Within SCAN, WTiO4 (tungsten titanium oxide) (Cmmm, orthorhombic) (remark: doubtful: it includes the strain energy of another functional's geometry) is found to have an E_form of -2.6 eV per atom.
Within r²SCAN+D3(BJ)-ATM, In7P6As (Cm) is found to have a calculated minimum direct band gap of 0.923 eV.
Within DFT (PBE), Zr3Si2 (P4/mbm) is found to have an E_form of -0.9 eV per atom. Experimentally, it has a formation enthalpy of -92 kcal/mol (tetragonal).
ordered Ba4BiAs0.5P0.5 (Amm2, orthorhombic) was studied in PBEsol+D3(BJ), where its calculated bandgap equals 0.0 eV.
Within DFT (PBEsol), Sr2ZrSnO6 (Pmm2) (at 6 GPa) (remark: doubtful) is found to have a hole effective mass mh* harmonically averaged over directions of 1.264 mₑ.
Within DFT (PBEsol), indium (I41/amd, tetragonal) (remark: without LO-TO splitting) is found to have a maximum zone-center phonon frequency (no LO-TO splitting) of 119 1/cm.
SrAu2As2 (P4/nmm) was studied in revPBE (remark: doubtful: it includes the strain energy of another functional's geometry), where its E_form equals -0.5 eV per atom.
Within PET-OMAD-S (machine-learned potential), Cd3Be3S4Se2 (P3m1) (remark: without LO-TO splitting) is found to have a maximum zone-center phonon frequency (no LO-TO splitting) of 614 1/cm.
HfMoN2 (hafnium molybdenum nitride) (P-3m1, trigonal) (+2.25% uniaxial strain along [1-100]) was studied in optB88-vdW, where its near-Fermi-level density of states (DOS, window half-width ≈ 0.2 eV) equals 0.357 states/eV per atom.
Within PBE+D4, NaGaOTe (R3m, rhombohedral) (at 2 GPa) (remark: doubtful) is found to have a ⟨vF⟩ of 4.671 10⁵ m/s.
layered hexagonal aluminum nitride was studied in DFT (PBE), where its E_form equals -1.3 eV per atom. When AlN (P63mc) is measured, the formation enthalpy is -318 kJ/mol (298 K, Kubaschewski thermochemical tables).
Within PET-MAD-S 1.6 (machine-learned potential), ordered Rb0.5Li0.5TaO3 (R32, rhombohedral) is found to have an average volume per atom of 12 Å^3/atom.
intermetallic CoCuAl2 (P4/mmm, tetragonal) was studied in MACE-MPA-0 (machine-learned potential), where its minimum optical phonon frequency ω_min at the Γ point (imaginary modes negative) equals 110.9 1/cm.
Within DFT (PBEsol), YSc2In3N6 (yttrium scandium indium nitride) (C2/m, monoclinic) (+1.6% uniaxial strain along [010], other dimensions held) is found to have a strain energy of 2.767 meV/atom and a uniaxial normal stress (compression negative) of 4.660 GPa.
ordered Ba0.5Ca0.5TiO3 (Fm-3m, cubic) (-1.5% biaxial strain in the (111) plane) was studied in DFT (PBEsol), where its calculated bandgap equals 1.8 eV.
Within DFT (PBEsol), ordered Cd0.5Zn0.5GeO3 (R3, rhombohedral) (on the lattice of CdZnHf2O6) (remark: without LO-TO splitting) is found to have a maximum zone-center phonon frequency (no LO-TO splitting) of 600 1/cm.
Within DFT (PBE), ordered Hf0.75Zr0.25O2 (Pmm2, orthorhombic) (+1.2% biaxial strain in the (100) plane) is found to have an average volume per atom of 11 Å^3/atom.
Within SCAN, Ge2Au2Te5 (P-3m1, trigonal) (remark: doubtful) is found to have a near-Fermi-level density of states (DOS, window half-width ≈ 0.2 eV) of 0.380 states/eV per atom.
KScTi2O6 (potassium scandium titanium oxide) (P4/mmm, tetragonal) was studied in MS2, where its calculated bandgap equals 2.2 eV.
CdHgSSe (Pmm2) (+3.6% biaxial strain in the (001) plane) was studied in Stillinger-Weber (force field), where its strain energy equals 17.46 meV/atom and its average in-plane stress (tensile positive) equals 2.838 GPa.
ordered In0.125Ga0.875Se0.875S0.125 (P3m1, trigonal) (+2.25% shear strain between [1-100] and [0001]) was studied in DFT (LDA), where its hole effective mass mh* harmonically averaged over directions equals 0.244 mₑ.
ordered Hf0.5Zr0.5O2 (P-4m2, tetragonal) (+1.6% biaxial strain in the (001) plane, other dimensions held) was studied in DFT (PBE), where its calculated minimum direct band gap equals 4.112 eV.
Within DFT (PBEsol), YIn7N8 (P4/mmm) is found to have a calculated bandgap of 0.0 eV.
Within rSCAN, IrCo2 (Immm) (+4.5% biaxial strain in the (010) plane) is found to have a near-Fermi-level density of states (DOS, window half-width ≈ 0.4 eV) of 1.117 states/eV per atom and a largest atomic spin magnetic moment of 2.081 μB.
fcc gold was studied in vdW-DF2, where its single-crystal elastic constant C44 equals 19.26 GPa, its Poisson's ratio νH in the Hill approximation equals 0.441, its longitudinal sound speed in the polycrystalline material equals 2.650 km s⁻¹, its transverse acoustic velocity vT in polycrystalline form equals 0.864 km s⁻¹ and its θD from the mean sound velocity equals 106.7 K. Experimentally, it has a C44 of 41.5 GPa (single crystal), a Poisson's ratio of 0.42 (fcc), a longitudinal speed of sound of 3.24 km/s (approximate), a transverse speed of sound of 1200 m/s (293 K, hard-drawn) and a Debye temperature of 164 K (calorimetric).
Within DFT (PBEsol), lanthanum yttrium oxide (P3m1, trigonal) (+1% uniaxial strain along [11-20]) is found to have a strain energy of 0.264 meV/atom and a uniaxial normal stress (compression negative) of 0.646 GPa.
Within DFT (PBE), B2 AlRh (Pm-3m) is found to have a bulk modulus of 196 GPa.
Within DFT (PBEsol), V2CO (R-3m, rhombohedral) (-1.5% biaxial strain in the (0001) plane) is found to have an average volume per atom of 9 Å^3/atom.
Within GFN1-xTB (tight binding), Co3NiSi4 (cobalt nickel silicide) (R3, rhombohedral) is found to have an average volume per atom of 12 Å^3/atom.
CsTlF3 (cesium thallium fluoride) (Fm-3m, cubic) (-2% biaxial strain in the (001) plane) was studied in DFT (LDA), where its crystallographic density Dx equals 6.651 g/cm3, its mean NN distance equals 2.393 Å, its shortest Cs–neighbor distance in the first coordination shell equals 3.236 Å, its longest Cs–neighbour distance in the first coordination sphere equals 3.286 Å and its (001) out-of-plane strain equals 1.110 %.
La2PbS4 (lanthanum lead sulfide) (I-42d, tetragonal) (-0.8% biaxial strain in the (110) plane) was studied in DFT (PBEsol), where its strain energy equals 1.128 meV/atom and its average in-plane stress (tensile positive) equals -0.937 GPa.
Within DFT (r2SCAN), NaCaCo2F7 (Imma) is found to have a calculated Eg sampled on the k-grid (possibly larger than the full-zone gap, set to 0 when less than 0.1 eV) of 1.65 eV.